{"formula": "PaCoGe", "sg": "F-43m", "xc": "hybrid DFT (HSE06)", "computed direct gap Eg^dir [eV]": 1.49}
{"formula": "CdPbSiS4", "sg": "P212121, no. 19", "xc": "hybrid DFT (HSE06)", "computed direct gap Eg^dir [eV]": 3.12}
{"formula": "SrRbCs2SiS4I", "sg": "P21/c, no. 14", "xc": "hybrid DFT (HSE06)", "computed direct gap Eg^dir [eV]": 4.21, "computed band gap including spin-orbit coupling [eV]": 4.15}
{"formula": "RbCs2SbTe3", "sg": "Pnma, no. 62", "case": "spin polarization neglected", "xc": "r2SCAN+rVV10", "computed direct gap Eg^dir [eV]": 1.75}
{"formula": "Ta2HfMg3Nd2La2Ba2O18", "sg": "P21/c, no. 14", "xc": "hybrid DFT (HSE06)", "remark": "4f levels left out", "computed direct gap Eg^dir [eV]": 5.78}
{"formula": "GaPtZrLi", "sg": "F-43m, no. 216", "xc": "hybrid DFT (HSE06)", "computed direct gap Eg^dir [eV]": 2.36, "mass density [g cm⁻³]": 9.66}
{"formula": "ZrPb6Te8", "sg": "Fm-3m, no. 225", "xc": "hybrid DFT (HSE06)", "computed direct gap Eg^dir [eV]": 1.63}
{"formula": "LaYTi2O5S2", "sg": "P4/nmm", "xc": "hybrid DFT (HSE06)", "computed direct gap Eg^dir [eV]": 1.88, "computed band gap including spin-orbit coupling [eV]": 1.79}
{"formula": "BaCsSb", "sg": "Pnma, no. 62", "xc": "hybrid DFT (HSE06)", "computed direct gap Eg^dir [eV]": 1.80, "computed band gap including spin-orbit coupling [eV]": 1.75}
{"formula": "AgB3O5", "sg": "Pna21, no. 33", "xc": "hybrid DFT (HSE06)", "computed direct gap Eg^dir [eV]": 4.63, "mass density [g cm⁻³]": 3.84, "energy relative to the most stable decomposition products [meV per atom]": 21}
{"formula": "AlCoBe2Lu2O8", "sg": "P21/c, no. 14", "xc": "hybrid DFT (HSE06)", "computed direct gap Eg^dir [eV]": 4.53, "computed band gap including spin-orbit coupling [eV]": 4.32}
{"formula": "Ga12CdCs4Sb6P4", "sg": "R-3, no. 148", "xc": "hybrid DFT (HSE06)", "computed direct gap Eg^dir [eV]": 0.23}
{"formula": "V2CoNa2KO8", "sg": "P-3, no. 147", "xc": "hybrid DFT (HSE06)", "computed direct gap Eg^dir [eV]": 4.03}
{"formula": "RbSnBi", "sg": "C2221", "xc": "r2SCANh", "computed direct gap Eg^dir [eV]": 1.60, "mass density [g cm⁻³]": 5.77, "energy relative to the most stable decomposition products [meV per atom]": 9}
{"formula": "SnAu2CdS4", "sg": "P2/c, no. 13", "xc": "hybrid DFT (HSE06)", "computed direct gap Eg^dir [eV]": 1.66}
{"formula": "MgSb2Te2Se2", "sg": "R-3m, no. 166", "xc": "hybrid DFT (HSE06)", "computed direct gap Eg^dir [eV]": 0.66}
{"formula": "Li2SiS3", "sg": "Cmc21, no. 36", "xc": "hybrid DFT (HSE06)", "computed direct gap Eg^dir [eV]": 4.35}
{"formula": "AlAg2BTe4", "sg": "I-4, no. 82", "xc": "hybrid DFT (HSE06)", "computed direct gap Eg^dir [eV]": 2.04}
{"formula": "Zr2SrBaSeS5", "sg": "Pmc21, no. 26", "xc": "r2SCANh", "computed direct gap Eg^dir [eV]": 1.93, "computed band gap including spin-orbit coupling [eV]": 1.86, "mass density [g cm⁻³]": 4.31, "energy relative to the most stable decomposition products [meV per atom]": 21}
{"formula": "Cu2Ga4Te7", "sg": "C2", "xc": "hybrid DFT (HSE06)", "computed direct gap Eg^dir [eV]": 1.45, "observed": "Cu2Ga4Te7 (sphalerite, F-43m): optical gap = 1.04 eV (300 K, absorption)"}
{"formula": "ZrBaCs3SbTe3", "sg": "P21/c, no. 14", "xc": "hybrid DFT (HSE06)", "computed direct gap Eg^dir [eV]": 2.26}
{"formula": "In2Sr3O6", "sg": "I4/mmm, no. 139", "xc": "hybrid DFT (HSE06)", "computed direct gap Eg^dir [eV]": 3.22, "mass density [g cm⁻³]": 5.66, "energy relative to the most stable decomposition products [meV per atom]": 74}
{"formula": "CsReO4", "sg": "I41/a", "xc": "r2SCANh", "computed direct gap Eg^dir [eV]": 5.80, "mass density [g cm⁻³]": 4.95, "energy relative to the most stable decomposition products [meV per atom]": -204, "observed": "CsReO4 (orthorhombic H0_4, Pnma): density = 4.99 g/cm³"}
{"formula": "Zn4CdS5", "sg": "R3m, no. 160", "xc": "hybrid DFT (HSE06)", "computed direct gap Eg^dir [eV]": 2.72, "observed": "Zn4CdS5 (alloy, F-43m): band gap = 3.25 eV (film, 190 nm, optical absorption)"}